DFT results

S<sub>3</sub>SeTeZn<sub>5</sub> in R3m, No. 160, +3% biaxial strain in the (10-10) plane, other dimensions held; HSE06; theoretical direct band gap: 0.834 eV; E(ε) − E(0): 18.05 meV per atom; mean in-plane normal stress in the tension-positive convention: 4.048 GPa
Au<sub>2</sub>Ge<sub>2</sub>ScY in P3m1, No. 156; r2SCAN; lowest ω<sub>opt</sub>(Γ) (< 0 if imaginary): 68.58 cm⁻¹
Br<sub>6</sub>FeIn in P-1, No. 2; MS1 (remark: doubtful: it includes the strain energy of another functional's geometry); formation energy from the elements: -0.6 eV/atom
Se<sub>2</sub>Te in C2/m, No. 12; rVV10; volume: 29 A^3/atom
As<sub>2</sub>Mo<sub>5</sub>P<sub>3</sub> in P-6m2, No. 187; PBEsol; volume: 15 A^3/atom
CSi in Cmmm, No. 65, +1.6% biaxial strain in the (001) plane; rev-vdW-DF2 (remark: without LO-TO splitting); maximum zone-center phonon frequency (no LO-TO splitting): 1387 cm⁻¹; vs experiment: unstrained CSi (3-layer polytype, F-43m): highest zone-centre phonon 795 cm⁻¹ (Raman)
Br<sub>4</sub>Cl<sub>2</sub>InLiNa<sub>2</sub> in P1, No. 1; r2SCAN; volume: 28 A^3/atom
Al<sub>3</sub>InS<sub>2</sub>Se<sub>4</sub> in P1, No. 1; r2SCAN; volume: 25 A^3/atom
Si<sub>2</sub>TaZn in P4/mmm, No. 123; MS1; formation energy from the elements: 0.2 eV/atom
CaO<sub>2</sub>Sr in P4/mmm, No. 123, at 6 GPa; r2SCAN; lattice parameter along the a axis: 3.481 Å; c-axis lattice parameter: 4.919 Å; density: 4.448 g/cm3; mean nearest-neighbour (NN) spacing: 2.460 Å; min. O–1NN distance: 2.460 Å; maximum distance from O to its first-shell neighbors: 2.462 Å
Bi<sub>2</sub>O<sub>6</sub>SrZr in R3, No. 146, at 6 GPa; r2SCAN; theoretical direct band gap: 3.523 eV
PbInFeF6 in P3m1; r²SCAN+rVV10; directionally averaged hole effective mass (harmonic mean): 1.925 m_e; highest spin moment of any atom: 4.104 μ_B
GaNbZr in I4/mmm, No. 139; mBEEF; theoretical energy band gap: 0.0 eV
AgHg2ScSe4 in I-42m; r2SCAN; lowest ω<sub>opt</sub>(Γ) (< 0 if imaginary): 16.36 cm⁻¹
AlCo<sub>3</sub>Mn<sub>2</sub> in Cmmm, No. 65, +1.5% biaxial strain in the (100) plane; r²SCAN+rVV10; N(E) within ~0.2 eV of E<sub>F</sub>: 0.451 states/eV per atom; electron spin polarization in an energy window around E<sub>F</sub>: 51.03 %; highest spin moment of any atom: 3.030 μ_B; E(ε) − E(0): 6.903 meV per atom; mean in-plane normal stress in the tension-positive convention: 6.172 GPa
InSbSe<sub>4</sub> in C2/m, No. 12; r²SCAN-L; N(E) within ~0.2 eV of E<sub>F</sub>: 0.325 states/eV per atom
BiInPd<sub>3</sub>Sn in R3, No. 146, on the lattice of Au3InSnBi; r2SCAN; lowest ω<sub>opt</sub>(Γ) (< 0 if imaginary): 36.33 cm⁻¹
cubic InN; PET-OMAD-S (machine-learned potential); aggregate compressional wave velocity V<sub>P</sub>: 5.382 km s⁻¹; transverse sound velocity v<sub>t</sub> of the polycrystalline aggregate: 2.739 km s⁻¹; elastic Debye temperature θ<sub>D</sub>: 366.2 K; vs experiment: InN (wurtzite, P63mc): Debye temperature 660 K (calorimetric, calorimetry)
AsGaIn<sub>5</sub>P<sub>3</sub>Sb<sub>2</sub> in P1, No. 1; MACE-MPA-0+D3(BJ) (machine-learned potential); formation energy from the elements: -0.1 eV/atom
ordered Ga₀.₅Al₀.₅Bi in R3m, no. 160; vdW-DF3-opt1; volume: 32 A^3/atom
F<sub>2</sub>O<sub>6</sub>Sb<sub>2</sub>Zr in P-3m1, No. 164; r²SCAN+D3(BJ); electron band mass: 0.50 m_e
Au<sub>3</sub>In in Pm-3m, No. 221; PET-OMAD-S (machine-learned potential); volume: 18 A^3/atom; vs experiment: Au3In (Pmmn): volume 17.98 Å³/atom (diffraction)
Cl<sub>5</sub>F<sub>3</sub>Pt<sub>2</sub> in Cm, No. 8; evGW@r²SCAN; theoretical energy band gap: 3.0 eV
BeCd<sub>2</sub>S<sub>2</sub>Se<sub>2</sub>Zn in Pm, No. 6; r2SCAN; volume: 22 A^3/atom
Y6In2GaP3 in C2/m, +1% biaxial strain in the (010) plane; PBEsol; lowest ω<sub>opt</sub>(Γ) (< 0 if imaginary): 49.64 cm⁻¹
CaHfO<sub>3</sub> in R3c, No. 161; r2SCAN; volume: 13 A^3/atom
In2CN2O2 in P63/mmc; PBEsol; bulk modulus B: 141 GPa
AuBi<sub>3</sub>Co in P2<sub>1</sub>/m, No. 11; PET-OMat-S (machine-learned potential) (remark: without LO-TO splitting); maximum zone-center phonon frequency (no LO-TO splitting): 204 cm⁻¹
Al<sub>2</sub>Co<sub>3</sub>Ge in P4/mmm, No. 123; MACE-MPA-0 (machine-learned potential); lowest ω<sub>opt</sub>(Γ) (< 0 if imaginary): 129.8 cm⁻¹
CHfNb in P3m1, No. 156; PBEsol; N(E) within ~0.2 eV of E<sub>F</sub>: 0.962 states/eV per atom; ⟨v<sub>F</sub>⟩: 2.889 10⁵ m/s; intraband plasma frequency ω<sub>p</sub> (isotropic average): 4.391 eV; ħω_p,ab: 4.525 eV; unscreened plasma frequency along c: 4.110 eV; bulk resistivity × MFP, directional mean: 8.472 10⁻¹⁶ Ω m²
Al<sub>4</sub>As<sub>5</sub>Ga in I-4m2, No. 119; r2SCAN (remark: without LO-TO splitting); maximum zone-center phonon frequency (no LO-TO splitting): 396 cm⁻¹
rock-salt NY, +1% biaxial strain in the (001) plane; PET-OMAD-S (machine-learned potential); E(ε) − E(0): 3.145 meV per atom; mean in-plane normal stress in the tension-positive convention: 3.455 GPa